TiCuCaO4 (I4mm) by SevenNet-0 (machine-learned potential) (remark: without LO-TO splitting) -> highest phonon wavenumber at q = 0 (without LO–TO splitting) 747 1/cm
α-MgCl2 by rev-vdW-DF2 (remark: without LO-TO splitting) -> highest phonon wavenumber at q = 0 (without LO–TO splitting) 343 1/cm
zinc-blende InAs (F-43m), biaxially strained by -4.5% in the (001) plane, cell otherwise fixed by MACE-MPA-0 (machine-learned potential) (remark: without LO-TO splitting) -> highest phonon wavenumber at q = 0 (without LO–TO splitting) 241 1/cm; vs lab value: unstrained InAs (zincblende, F-43m): highest zone-centre phonon = 217.4 cm⁻¹ (300 K, polarized micro-Raman)
HfSnO4 (Cmmm), +0.5% uniaxial strain along [001] by PET-OMat-S (machine-learned potential) (remark: without LO-TO splitting) -> highest phonon wavenumber at q = 0 (without LO–TO splitting) 735 1/cm